Compound; Symmetry; System; Method; Result; measured
Ba5Fe11BO23; P3, No. 143; -; r²SCAN; computed E_gap 1.4 eV; -
Lu4C3; Pm-3m, No. 221; -; r²SCAN; "mass per unit volume 10.57 g/cm^3; formation energy with respect to competing phases 136 meV per atom; cohesive energy per atom 6.10 eV/atom; N(EF) 0.56 per eV per atom"; -
Sr2SiSe4; P21/c, No. 14; -; HSEsol; "computed minimum vertical gap between the valence and conduction bands 3.23 eV; mass per unit volume 4.53 g/cm^3; formation energy with respect to competing phases -26 meV per atom"; -
CeRh4In3; P4/mmm, No. 123; -; GGA-PBE; atomic volume 18 Å^3/atom; -
Y3Pt4Ga4; Immm, No. 71; -; GGA-PBE; formation energy -1.0 eV/atom; -
LiMgNi2O4; Imma; -; GGA-PBE; "maximum local magnetic moment 1.54 Bohr magnetons; magnetization 0.48 T; modulus of the electron spin polarization P(EF) 100 %; energy by which FM order is favored over the best competing order 0.0 meV per magnetic atom"; -
KMoO(PO4)Cl; P4/nmm, No. 129; -; r2SCAN+U; net magnetization 0.0 Bohr magnetons per atom; -
HgSc2Se4; P-3m1, No. 164; -; r2SCAN+rVV10; computed E_gap 0.7 eV; -
Mn2NiAs3; R-3c, No. 167; -; r²SCAN; "maximum local magnetic moment 3.53 Bohr magnetons; magnetization 0.83 T; modulus of the electron spin polarization P(EF) 0.0 %; energy by which FM order is favored over the best competing order 10 meV per magnetic atom"; -
Cd2Mn3O8; R-3m, No. 166; -; GGA-PBEsol; mass per unit volume 5.89 g/cm^3; -
LiLuO2; P63mc, No. 186; -; HSE; formation energy -3.0 eV/atom; -
Be2ScF7; Pa-3, No. 205; -; PBE0; atomic volume 15 Å^3/atom; -
Ba9Pd; P21/m; -; r²SCAN; computed E_gap 0.0 eV; -
BaAg2SiSe4; I222, No. 23; gap: HSE06, wavelength: 589, thickness: 500; an independent-particle absorption spectrum (r2SCAN+rVV10, shifted to HSE06's gap); "computed absorption onset relative to the band gap 1.36 eV; polarization-dependent absorption edge shift 0.44 eV; α at λ = 589 nm 0.27 per μm; photovoltaic efficiency limit for an absorber thickness of 500 nm 7.9 %; optical constant n at 589 nm 2.77; birefringence Δn at 589 nm 0.228"; -
Rb2S; P-62m; -; r2SCAN+rVV10; "mass per unit volume 3.30 g/cm^3; formation energy with respect to competing phases 5 meV per atom; cohesive energy per atom 2.80 eV/atom"; Rb2S (Fm-3m): density 2912 kg/m³ (298 K), cohesive energy 191.1 kcal/mol (experimental atomization energy per formula unit)
Fe3GaTe2 (iron gallium telluride); P63/mmc, No. 194; -; GGA-PBE; net magnetization 1.0 Bohr magnetons per atom; saturation moment per atom 0.8403 μB (single crystal, 3 K, vibrating sample magnetometry)